DFT results

With PBEsol, we obtain for CdCu$_2$O$_3$ in I$\bar{4}$m2 a near-Fermi-level density of states (DOS, window half-width ≈ 0.2 eV) of 0.999 states/eV per atom and a largest on-site spin moment of 0.000 μ_B.
With PBEsol, we obtain for Mn2Fe2PdNi3 in P4mm (-0.75% uniaxial strain along [001]) a near-Fermi-level density of states (DOS, window half-width ≈ 0.2 eV) of 0.796 states/eV per atom, a spin polarisation of the electronic states near the Fermi level of -45.38 %, a largest on-site spin moment of 3.445 μ_B, an E$_{strained}$ − E$_{unstrained}$ of 0.209 meV/atom and an axial stress under uniaxial loading (tensile positive) of -0.919 GPa.
Calculations on ZnPt in Pm-3m with r²SCAN+rVV10 yield a near-Fermi-level density of states (DOS, window half-width ≈ 0.2 eV) of 0.435 states/eV per atom.
Calculations on Mg$_4$AlSb in R$\bar{3}$m (constrained to the Mg$_4$InSb lattice) with PBEsol (remark: doubtful) yield a near-Fermi-level density of states (DOS, window half-width ≈ 0.2 eV) of 0.234 states/eV per atom.
Calculations on rock-salt lanthanum arsenide in Fm$\bar{3}$m with RPBE (remark: doubtful) yield a near-Fermi-level density of states (DOS, window half-width ≈ 0.2 eV) of 0.066 states/eV per atom.
With PBEsol, we obtain for TaNbC$_2$ in P$\bar{6}$m2 (uniaxial strain ∥ [11$\bar{2}$0]: +3%, transverse dimensions constant) a near-Fermi-level density of states (DOS, window half-width ≈ 0.2 eV) of 0.452 states/eV per atom, a Fermi-surface average of v$_F$ of 6.001 10⁵ m/s and an axial stress under uniaxial loading (tensile positive) of 9.495 GPa.
With PBE, we obtain for L10 NiFe in P4/mmm (+2% biaxial (001) strain at constant perpendicular cell length) a near-Fermi-level density of states (DOS, window half-width ≈ 0.2 eV) of 0.702 states/eV per atom, a Fermi-surface average of v$_F$ of 4.357 10⁵ m/s, a spin polarisation of the electronic states near the Fermi level of -51.51 %, a largest on-site spin moment of 2.874 μ_B, an E$_{strained}$ − E$_{unstrained}$ of 11.31 meV/atom and an average in-plane stress (tensile positive) of 7.339 GPa. Measurements on unstrained NiFe (alloy, Fm-3m) find an ordered moment of 2.6 μB (for Fe, neutron diffuse scattering).
With revPBE, we obtain for LuGaSn in Imma a near-Fermi-level density of states (DOS, window half-width ≈ 0.2 eV) of 0.516 states/eV per atom.
Calculations on Cu$_2$SeTe in P$\bar{6}$m2 (-0.8% [0001] uniaxial strain) with PBE yield a near-Fermi-level density of states (DOS, window half-width ≈ 0.2 eV) of 0.584 states/eV per atom and a Fermi-surface average of v$_F$ of 6.439 10⁵ m/s.
Calculations on MnCoNi$_2$ in Pmmm (-1.6% (001) biaxial strain) with r²SCAN (remark: not the ground state) yield a near-Fermi-level density of states (DOS, window half-width ≈ 0.2 eV) of 0.506 states/eV per atom, a Fermi-surface average of v$_F$ of 4.501 10⁵ m/s, a spin polarisation of the electronic states near the Fermi level of -47.90 % and a largest on-site spin moment of 3.533 μ_B.
With PBE, we obtain for Hf2CoCu in P4/mmm (on the lattice of Ti2CoCu) a near-Fermi-level density of states (DOS, window half-width ≈ 0.2 eV) of 0.722 states/eV per atom, a Fermi-surface average of v$_F$ of 4.607 10⁵ m/s and a largest on-site spin moment of 0.000 μ_B.
With BLYP, we obtain for NbTi in Pm$\bar{3}$m a near-Fermi-level density of states (DOS, window half-width ≈ 0.2 eV) of 2.172 states/eV per atom, a Fermi-surface average of v$_F$ of 3.592 10⁵ m/s, a C$_{11}$ of 148.6 GPa, a C$_{12}$ of 118.3 GPa and a C$_{44}$ of -0.96 GPa.